Simulation summary

crystal & symmetry & case & experiment & method & remark & result \\
\hline
ordered W0.5Mo0.5Te2 & C2/m, #12 & isolated sheet, 1L nanosheet & - & DFT-LDA & - & mean electron mass 0.44 m_e \\
AlPS4 & I-4, #82 & neutral S vacancy defect (Vac(S)), 30-site supercell & - & DFT (r2SCAN) & - & mean outward shift of the defect site's first shell of neighbours -0.311 Å; largest shift of a host atom 0.610 Å \\
IrCo & P4/nmm, #129 & - & - & DFT (PBE) & - & lattice constant a 2.700 Å; lattice constant c 14.09 Å \\
CdI2-type HfSe2 & - & isolated sheet, 3-layer stack & - & DFT (r2SCAN) & - & electron affinity 5.07 eV \\
ordered Ga0.8Al0.2As & I-4, #82 & neutral As vacancy defect (Vac(As)) (next to 4 Ga), 40-atom supercell, referenced to the pure elements & - & SevenNet-0 (machine-learned potential) & - & defect formation energy 2.61 eV \\
YGaAl2N4 & C2/m & (010) surface, 7.7 Å film & - & DFT (r2SCAN) & doubtful: the gap is so narrow that the bands may be crossed or inverted & calculated smallest direct gap 0.180 eV \\
(11-20)-oriented ordered Cd0.5Zn0.5Te surface & R3m, #160 & film 4.4 angstroms in thickness & - & PBE0@PBE & - & ionization energy 6.23 eV \\
(111)-oriented fcc Cu surface & - & film 8.2 angstroms in thickness & work function 4.94 eV (fcc, (111) face, photoemission spectral width with He I) & DFT-LDA & - & work function 5.16 eV \\
CuPt-type In0.5Ga0.5P & - & - & band gap 1.85 eV (CuPt-ordered, 298 K, ordered alloy, smallest gap observed) & GLLB-SC & - & calculated band gap 1.48 eV \\
(111)-oriented Cu3Au-type Zn3Ti surface & - & film 11.1 angstroms in thickness & - & DFT (PBE) & doubtful: it includes the strain energy of another functional's geometry & surface energy 1.40 J/m2 \\
RhCo3 & P-6m2 & - & - & revPBE & - & net moment 1.45 μB/atom \\
InGaS2 & - & neutral Ga vacancy in a sheet, 36-atom cell & - & hybrid DFT (HSE06) & doubtful & ionization energy 6.56 eV \\
Li3GaAl2O6 & C2/m & - & - & PBE0@PBE & - & calculated band gap 7.74 eV \\
Al3NiPtRh & Amm2, #38 & - & - & MACE-MPA-0 (machine-learned potential) & - & volume 13.5 Å³/atom \\
zinc-blende AlAs & F-43m & C substituting for As, 1 in 16 & - & DFT (PBE) & - & lattice constant a 5.653 Å; mean distance from the doped site to its 4 nearest neighbours 2.010 Å; change in volume per atom -4.151 % \\
La2O3 & P-3m1, #164 & F dopant on an O site (F(O)) (6-fold site), (0001)-oriented, in-plane biaxial strain of -1%, 1 of 18 sites doped & - & DFT (PBEsol) & - & lattice constant a 3.866 Å; lattice constant c 6.120 Å; mean distance from the doped site to its 6 nearest neighbours 2.784 Å; change in volume per atom 0.099 % \\